Simulation summary

Formula  Symmetry  System  expt.  Theory  Remark  Result
(100) Al₃As₅BGa surface  Imm2  7.7 Å thick layer  -  LDA  -  computed direct gap E_g,dir 0.887 eV
(010) InN₃Sc₂ surface  C2/c  4.8 Å thick layer  -  HISS  -  computed direct gap E_g,dir 0.873 eV
(100) AgFSrTe surface  P4/nmm  4.3 Å thick layer  -  HISS  -  computed direct gap E_g,dir 1.818 eV
magnesium telluride (MgTe)  R-3m  isolated sheet, layer number N = 1  bulk MgTe (F-43m): band gap = 3.6 eV  HSE12  -  computed direct gap E_g,dir 4.139 eV
Br₆CaPb₂  C2/m  -  -  rVV10  -  computed direct gap E_g,dir 3.121 eV
(010) Ga₂SSe₂ surface  Cm  11.3 Å thick layer  -  HSE12s  -  computed direct gap E_g,dir 2.816 eV
(11-20) CuKSe surface  P6₃/mmc  8.2 Å thick layer  -  r2SCAN+rVV10  -  computed direct gap E_g,dir 1.734 eV
(110) chalcopyrite zinc tin nitride surface  I-42d  5.0 Å thick layer  -  HSE06  -  computed direct gap E_g,dir 1.541 eV
(100) AsAuO₃ surface  C2/m  9.7 Å thick layer  -  HSE06  -  computed direct gap E_g,dir 0.888 eV
(100) Pb₅Se₂Te₃ surface  I4/mmm  8.9 Å thick layer  -  HSE06  -  computed direct gap E_g,dir 1.368 eV
Cd₂Se₃Zn  P31m  -  Cd2Se3Zn (alloy, P63mc): band gap = 1.99 eV (295 K, photoluminescence)  GW (G0W0@r2SCAN)  -  computed direct gap E_g,dir 1.807 eV
Sb₆SeTe₈  C2/m  isolated sheet, layer number N = 1  -  r2SCAN+rVV10  -  computed direct gap E_g,dir 0.952 eV
(001) F₅KZr surface  Immm  9.1 Å thick layer  -  vdW-DF2  -  computed direct gap E_g,dir 6.187 eV
(001) Pb₅SSe₂Te₂ surface  Immm  11.0 Å thick layer  -  WC  doubtful: the gap is so narrow that the bands may be crossed or inverted  computed direct gap E_g,dir 0.093 eV
(100) AgPRb₂S₄ surface  P-1  11.5 Å thick layer  bulk AgPRb2S4 (P-1): band gap = 2.6 eV (298 K, diffuse reflectance)  HSE06  -  computed direct gap E_g,dir 3.426 eV
BiSb3Se4Te2  Cm  sheet, 1 layer  -  rVV10  -  computed direct gap E_g,dir 1.068 eV
(11-20) Br₆LiRb₂Rh surface  P-3m1  10.9 Å thick layer  -  r2SCAN  -  computed direct gap E_g,dir 1.421 eV
(100) CdHg₄STe₄ surface  Imm2  9.0 Å thick layer  -  HSE06  -  computed direct gap E_g,dir 1.465 eV
diantimony trisulfide (Sb₂S₃)  P-1  -  Sb2S3 (Pnma): smallest direct gap = 1.72 eV (single crystal, optical absorption)  HSE06+D3  -  computed direct gap E_g,dir 2.910 eV; harmonic mean of the directional hole effective masses 1.558 m₀
(11-20) CsO₂Tl surface  R-3m  7.1 Å thick layer  -  HSE06  -  computed direct gap E_g,dir 3.078 eV
Ba2MgAl2As4  C2/m  -  -  HSE12  -  computed direct gap E_g,dir 1.397 eV; harmonic mean of the directional hole effective masses 0.470 m₀
(100) GeSi surface  C2  H-passivated thin film, t = 12.3 Å  -  optB86b-vdW  -  computed direct gap E_g,dir 1.445 eV
Cs2AgGaCl6  Fm-3m  (110) surface, 7.2 Å film  -  PBEsol  -  computed direct gap E_g,dir 2.136 eV
Pb4CdS5  Immm  (010) surface, 11.7 Å film  -  LDA  -  computed direct gap E_g,dir 1.074 eV
(100) Ag₂AuS₄V surface  I-42m  11.1 Å thick layer  -  HSE06  -  computed direct gap E_g,dir 1.215 eV
copper antimony disulphide (CuSbS₂)  C2/c  (001) surface, 8.0 Å thick layer  bulk CuSbS2 (Pnma): smallest direct gap = 1.6 eV (300 K, optical absorption)  r2SCAN  -  computed direct gap E_g,dir 0.625 eV
BiNO₄  Aem2  isolated sheet, 2-layer  -  HISS+SOC  -  computed direct gap E_g,dir 4.655 eV
(11-20) CuPt-ordered AsIn₂P surface  -  6.3 Å thick layer  -  WC  -  computed direct gap E_g,dir 0.855 eV
HgZn4Se2Te3  R3m  (11-20) surface, 6.3 Å film  -  HSE06  -  computed direct gap E_g,dir 2.303 eV
(010) CdMgSe₃Zn surface  Imm2  8.3 Å thick layer  -  r2SCAN+D3(BJ)  -  computed direct gap E_g,dir 2.335 eV
(100) BLaS₃ surface  P2₁/m  15.1 Å thick layer  bulk BLaS3 (Pna21): band gap = 3.18 eV  HSE06  -  computed direct gap E_g,dir 2.594 eV
PtS2  R-3m  -  -  HSE06+D3  -  computed direct gap E_g,dir 1.922 eV; harmonic mean of the directional hole effective masses 1.297 m₀